crystal	space group	case	method	V/N [Å3/atom]	experiment
cubic Ir₇Co	Fm3̄m, cubic	-	HISS	13.7	-
HfAuLi2	F-43m	-	r2SCAN meta-GGA	16.6	-
Mg3ZnZr4Bi4	I4mm	-	HSE06 hybrid DFT	23.9	-
YZnGa	P63mc	at 4 GPa	r2SCAN meta-GGA	19.1	-
CdZnTe2	P3m1	-	r2SCAN meta-GGA	31.8	-
FrRb2TaO4	I-42m	-1% biaxial strain in the (001) plane	r2SCAN meta-GGA	23.8	-
tetragonal ordered Mg₀.₂Zn₀.₈S₀.₂Te₀.₈	I4̄, tetragonal	-	r2SCAN meta-GGA	27.4	-
ZnSe	-	+3% [111] uniaxial strain	GAM	25.3	unstrained ZnSe (F-43m): volume 22.76 Å³/atom (diffraction)
orthorhombic Ni₂Fe₃MnGe₂	Fmmm, orthorhombic	-	DFT (PBEsol)	11.5	-
tetragonal In₄PN₂Sb	P4̄m2, tetragonal	-	MACE-MPA-0 (machine-learned potential)	22.3	-
rhombohedral AgIn₄LaS₈	R3m, rhombohedral	-	LC-ωPBE	23.5	-
orthorhombic Ge₂Si₅C	Amm2, orthorhombic	-	r²SCAN+SOC	18.2	-